Computed values

Crystal; Symmetry; Case; Functional; Remark; Result; measured
NbW2C2; R-3m; -; r2SCAN, from the Fermi surface; -; average plasma frequency 5.89 eV; -
A-site-ordered perovskite NdCu3Fe4O12; -; -; r2SCAN+U; without LO-TO splitting; highest Γ-point phonon frequency 594 cm-1; -
orthorhombic NaSb3O4Cl2; Amm2; -; r2SCAN+rVV10; -; "mass per unit volume 5.21 g/cm³; ΔE vs. competing phases 11 meV/atom; cohesive energy (E_coh) 3.91 eV/atom"; -
monoclinic S; C2/c; -; HSE06+D3; -; atomic volume 23.8 Å^3/atom; S (Fddd): volume 25.76 Å³/atom (298 K, diffraction)
La2Ni2Ag; Cmmm; -; linear response in r2SCAN; -; λ 0.60; -
Ca2Ge3O8; C2/m; -; Boltzmann equation in r2SCAN; -; "off-diagonal share of the lattice thermal conductivity at 300 K from r2SCAN Boltzmann transport 6.38 %; anisotropy factor κ_lat(max)/κ_lat(min) at T = 300 K from the BTE with the r2SCAN meta-GGA 1.66; r2SCAN phonon thermal conductivity κ_ph in the direction of poorest heat conduction at 300 K 6.07 W/m·K; average relative linewidth ⟨Γ/ω⟩ at 300 K from the r2SCAN phonon Boltzmann equation 2.51 %; lattice thermal conductivity (κ_xx + κ_yy + κ_zz)/3 at 300 K (r2SCAN, BTE) 7.59 W/m·K"; -
monoclinic LuTiTaO6; P2_1/c; -; r²SCAN; -; atomic volume 11.5 Å^3/atom; -
Ca2InTaO6; P21/c; (10-1) surface; r²SCAN; -; surface energy σ 1.35 J/m2; -
tetragonal Hg3ZnSe4; I-42m; -; r2SCAN+rVV10; -; total magnetic moment per atom 0.00 μ_B/atom; -
Y4Al2O9; P21/c; -; r2SCAN, harmonic; -; "maximum phonon energy ħω_max (r²SCAN) 916 cm-1; lowest r2SCAN vibrational frequency among modes that double the unit cell (negative for an imaginary mode) 55 cm-1; ratio of the frequencies just above and just below the lowest phonon gap in r2SCAN (1 for a gapless spectrum) 1.01; r2SCAN harmonic volumetric specific heat at 298 K 2.28 MJ/(m³·K)"; -
orthorhombic RbNb3O6(TeO3)2; Pbcm; -; r2SCANh; -; "theoretical minimum direct energy gap 3.83 eV; theoretical E_g (with SOC) 3.74 eV; mass per unit volume 5.12 g/cm³; ΔE vs. competing phases -31 meV/atom"; -
stannite CuZn2InSe4; -; -; r2SCAN+rVV10; -; "lattice thermal conductivity along the a axis at 300 K from the Boltzmann transport equation with r2SCAN 8.79 W/m·K; phonon thermal conductivity along b at 300 K from r²SCAN Boltzmann transport calculations 8.79 W/m·K; c-axis κ_lat at 300 K from first-principles Boltzmann transport (r²SCAN) 8.77 W/m·K; phonon MFP at 50% of cumulative κ_L at 300 K from the Boltzmann transport equation with r2SCAN 134.0 nm; Tr(κ_L)/3 of the isotopically pure material at 300 K (BTE, r2SCAN functional) 8.90 W/m·K; r2SCAN+rVV10 four-phonon scattering fraction for heat-carrying modes at 300 K 15.2 %"; -
tetragonal ZrSiTe; P4/nmm; -; r2SCAN+rVV10, with independent particles; -; "film extinction coefficient at 365 nm 2.06; refractive index n of the film at 365 nm 3.22"; -
tetragonal ZrPd2P2; I4/mmm; -; r²SCAN; -; formation energy from the elements -0.69 eV/atom; -
phoenicochroite (Pb2CrO5); -; -; HSE; -; "theoretical minimum direct energy gap 3.30 eV; mass per unit volume 6.77 g/cm³; ΔE vs. competing phases -28 meV/atom"; density 7.073 g/cm³ (phoenicochroite, from unit cell, X-ray)
monoclinic Pt4Ag7; Cm; -; r²SCAN; -; bulk modulus 150 GPa; -
Sn4As3; R-3m; -; Meep, on r2SCAN+rVV10; -; "wire-grid polarizer extinction ratio at 248 nm 15.3 dB; WGP transmission T (λ = 248 nm) 42 %"; -
BaY2PdO5; P4/mbm; -; an optimally tuned hybrid (PBE-based, with a spin-orbit correction); -; theoretical lowest direct band gap minus fundamental band gap from the optimally tuned hybrid 0.15 eV; -
tetragonal MgZr4N5; I4/m; -; linear response in r2SCAN; -; EPC constant λ calculated with r2SCAN 0.51; -
CuInGeS4; I-4; -; r²SCAN; -; total magnetic moment per atom 0.00 μ_B/atom; -
tetragonal LiSc4O5; I4/m; -; r2SCAN+rVV10; -; "minimum ħω_p over polarizations 4.55 eV; second-highest principal plasma energy divided by the highest 0.71; solar-weighted absorptance of a planar surface 24 %; T_vis (daylight, 10 nm thick film) 74 %; Q_LSP (−ε′/ε″) at 633 nm 2.72; optical reflectivity at a wavelength of 633 nm 81 %"; -
rhombohedral B6As; R-3m; -; HSE; -; theoretical electronic band gap 3.40 eV; band gap 3.2 eV
trigonal BaGaIO6; P312; -; r²SCAN; -; max. principal κ_L (300 K, BTE, r2SCAN) 7.04 W/m·K; -
monoclinic Ca2UO5; P2_1/c; -; HSEsol; -; atomic volume 14.2 Å^3/atom; -